At the RPBE level, the (100) surface of Ni2InSb (Pmn21) (5.7 Å film) shows a work function Φ of 4.13 eV. At the HSE06@PBE level, a neutral O interstitial in wurtzite ZnO (P63mc) (36-atom cell) shows a calculated largest energy gap near the Fermi level of 2.268 eV and a calculated energy gap between occupied and unoccupied states of 2.268 eV. As measured, undoped ZnO (wurtzite, P63mc) has a band gap of 3.35 eV (300 K, direct). According to LAK, rocksalt calcium telluride(110) surface (film thickness 4.5 Å) has an E_vac − E_CBM of 2.51 eV. Measurements on CaTe (Fm-3m) find an electron affinity of 3.53 eV (temperature dependence of conductivity and thermionic emission). At the DFT-PBE level, LuYMg8Rb2Sb8 (C2/m, monoclinic) (remark: doubtful: it includes the strain energy of another functional's geometry) shows an E_mix (ref. RbMg4LuSb4 and RbMg4YSb4, both P2/m) of 0.166 meV atom⁻¹. At the DFT (r2SCAN) level, ThOSe (P4/nmm) shows a volume of 19.2 Å^3/atom. Experiment gives it a volume of 18.88 Å³/atom (100 K, diffraction). According to DFT-PBE, molybdenum mononitride(10-10) surface (P63/mmc, hexagonal) (film thickness 9.9 Å) has a work function Φ of 4.78 eV. Measurements on MoN (phase not stated) find a work function of 5.33 eV (capacitor top electrode material). According to DFT-PBE, a neutral interstitial C atom in omega-zirconium (36 atoms/cell) has a displacement d_max of the most displaced host atom of 0.187 Å. At the DFT (r2SCAN) level, the neutral Si vacancy (next to 1 Mo, 5 Si and 4 W) in MoW2Si6 (Fmmm, orthorhombic) (27 atoms/cell) shows an average outward displacement of the defect's nearest neighbors of -0.001 Å and a displacement d_max of the most displaced host atom of 0.110 Å.